Computed values

1. Co2AlSi (space group Fm-3m), spins ferromagnetic: rVV10 atomic volume 11.2 Å3/atom
2. 2H-TaS₂ (space group P6₃/mmc): optB88-vdW atomic volume 19.6 Å3/atom; vs measured: volume = 19.18 Å³/atom (diffraction)
3. TlF (space group Pbcm): r²SCAN+rVV10 atomic volume 20.4 Å3/atom; vs measured: volume = 21.68 Å³/atom (diffraction)
4. V₂Au (space group C2/m), +1% biaxial strain in the (100) plane: r2SCAN atomic volume 14.7 Å3/atom
5. Cd2Zn5Se7 (space group R3m): PBEsol atomic volume 24.0 Å3/atom
6. PbSnO3 (space group I4/mcm), +0.75% biaxial strain in the (001) plane: PET-MAD-S 1.6 (machine-learned potential) atomic volume 13.6 Å3/atom; vs measured: unstrained PbSnO3 (Fd-3m): volume = 15.39 Å³/atom (diffraction)
7. ordered Ag₂In₀.₅Ga₀.₅BS₄ (space group C2): MACE-MPA-0 (machine-learned potential) atomic volume 20.0 Å3/atom
8. HgRhF₆ (space group R-3): HSE06 atomic volume 15.1 Å3/atom